Simulation summary

C40 tantalum disilicide was studied in G₀W₀@r2SCAN, where its G0W0 electron lifetime at 2 eV equals 16.4 fs, its electron inelastic mean free path λ at 2 eV in the G0W0 approximation equals 5.4 nm, its electron inelastic mean free path λ at 5 eV in the G0W0 approximation equals 1.3 nm, its hot-hole lifetime at 2 eV (G0W0) equals 14.2 fs and its hot-hole inelastic mean free path λh at 2 eV from one-shot GW equals 4.5 nm.
ZnAl2GeN4 (space group I-4) (temperature: 600, doping: 21) was studied in a constant relaxation time in r2SCAN with spin-orbit coupling, where its p-type Seebeck coefficient S (CRTA, p = 10²¹ cm⁻³, T = 600 K) equals 227 μV K⁻¹.
Bi2NbRb7Sb2 (space group Pmn2_1) was studied in Boltzmann equation in r2SCAN+rVV10, where its relative coherence contribution to the lattice thermal conductivity at room temperature (dispersion-corrected r2SCAN) equals 36 %, its κL,max/κL,min at room temperature (r2SCAN, BTE) equals 1.17, its lowest directional κL at room temperature (r2SCAN, phonon BTE) equals 0.26 W/m-K, its mode-averaged phonon linewidth normalized by frequency at room temperature in r2SCAN with van der Waals corrections equals 4.1 % and its average κL at room temperature (BTE, r2SCAN) equals 0.28 W/m-K.
Nb3ScO6 (space group P-62m) was studied in r2SCANh, where its calculated Eg equals 1.50 eV.
TiHgCu2Te4 (space group P-42m) was studied in HSE06, where its calculated minimum direct band gap equals 1.54 eV.
CrYB4 (space group Pbam) was studied in r2SCAN+rVV10, where its calculated Eg equals 0.00 eV. As measured, CrYB4 (Pbam) has a band gap of 0.2 eV (orthorhombic CrYB4 type, 300 K, X-ray absorption and emission spectroscopy).
Within r2SCAN+rVV10, MgSi2P2Cl2 (space group R-3m) is found to have a mean atomic volume of 21.4 Å3/atom.
The (10-14) surface of ScYSe2 (space group R-3m) was studied in r2SCAN, where its work function Φ equals 2.89 eV.
CaMg3O4 (space group Pm-3m) was studied in r2SCAN, where its calculated density equals 3.45 g/cc, its energy above the convex hull of competing phases equals 154 meV/atom and its cohesive energy (E_coh) equals 5.20 eV atom⁻¹.
CdZn3(CN2)4 (space group C2) was studied in r2SCAN+rVV10, where its calculated density equals 3.58 g/cc, its energy above the convex hull of competing phases equals 28 meV/atom and its cohesive energy (E_coh) equals 4.82 eV atom⁻¹.
Within HSE06+D3, of the electrons alone, at long wavelengths, As2TeSe2 (space group R-3m) is found to have a linear birefringence of 1.783 and an optical index n of 6.639.
Within r2SCAN, Sc2O2Te (space group P2_1/m) is found to have a mean atomic volume of 17.1 Å3/atom.
Tl3InSb2Te2Se4 (space group P3m1) was studied in HSE06, where its calculated Eg equals 0.23 eV.
Na5Ca2N (space group R-3m) was studied in r2SCAN, where its formation energy equals -0.33 eV atom⁻¹.
Within HSE06, on the structure from r2SCAN, of the electrons alone, at long wavelengths, K2V4O13Se (space group P1) is found to have a birefringence Δn calculated with HSE06 of 0.422 and a refractive index n (HSE06) of 1.830.
The (100) surface of FeSbTe (space group P21/c) was studied in r2SCAN, where its work function Φ equals 4.69 eV.
bismuth nickel manganese oxide (space group P2_1/c) was studied in r2SCAN+U, where its site magnetic moment (max.) equals 2.73 μB, its Js equals 0.50 T and its FM stabilisation energy against the most favourable competing order equals 17.6 meV per magnetic atom. Experiment gives Bi2NiMnO6 (monoclinic rock-salt ordered double perovskite, C2) a saturation moment per atom of 0.41 μB (ceramic, 5 K, SQUID magnetometry).
Within r2SCAN+rVV10, the (201) surface of Hg2PoSe (space group Cmmm) is found to have a surface energy of 0.20 J/m^2.
Within r2SCAN+rVV10, with independent particles, BiIrMg (space group F-43m) is found to have an imaginary refractive index k of the film at 193 nm of 2.04, a film n at 193 nm of 2.35 and an absorber thickness for OD = 3 at λ = 193 nm of 51 nm.
Ba3Nb4O12 (space group Im-3m) was studied in r2SCAN, where its net magnetization equals 0.00 μB per atom.
Al2AuCuTe4 (space group I-4) (temperature: 300, bands: hse06, carriers: electrons, doping: 19) was studied in strained cells' stresses (r2SCAN+rVV10), where its longitudinal elastic stiffness given to AMSET equals 90 GPa.
yttrium disilicate (space group P4_12_12) was studied in r2SCAN, where its calculated density equals 4.29 g/cc, its energy above the convex hull of competing phases equals 6 meV/atom and its cohesive energy (E_coh) equals 6.91 eV atom⁻¹. When Y2Si2O7 (phase not stated) is measured, the density is 4.06 g/cm³.
Within G₀W₀@r2SCAN, SnGaCo (space group F-43m) is found to have a G0W0 electron lifetime at 2 eV of 6.8 fs, an electron inelastic mean free path λ at 2 eV in the G0W0 approximation of 5.6 nm, an electron inelastic mean free path λ at 5 eV in the G0W0 approximation of 3.1 nm, a hot-hole lifetime at 2 eV (G0W0) of 2.1 fs and a hot-hole inelastic mean free path λh at 2 eV from one-shot GW of 0.8 nm.
Bi2LaTe4I (space group R3m) was studied in optB86b-vdW, where its calculated Eg equals 0.95 eV.
Within r2SCAN, LiB2C2 (space group P-3m1) is found to have a net magnetization of 0.00 μB per atom.
Within r2SCAN, GaInNi2Ta2 (space group P-4m2) is found to have a modulus of elasticity in shear of 93 GPa and a modulus of elasticity in tension of 235 GPa.
Within r2SCAN+U, Mn2HF3 (space group C2/m) is found to have a calculated minimum direct band gap of 3.84 eV.
RuCoPS (space group Pmn2_1) (spin-restricted) was studied in r2SCAN, where its formation energy equals -0.39 eV atom⁻¹.
In4PH4I5 (space group P2) was studied in r2SCAN+rVV10, where its formation energy equals -0.31 eV atom⁻¹.
PaLiO3 (space group Cmcm) was studied in r2SCAN, where its calculated Eg equals 2.99 eV.
Within r2SCAN, calcium titanate (space group Pca2_1) is found to have a mean atomic volume of 11.3 Å3/atom. In the lab, CaTiO3 (Pnma) shows a volume of 11.18 Å³/atom (298 K, diffraction).
Within PBEsol, NbSc3P4 (space group P6_3/mmc) is found to have a net magnetization of 0.00 μB per atom.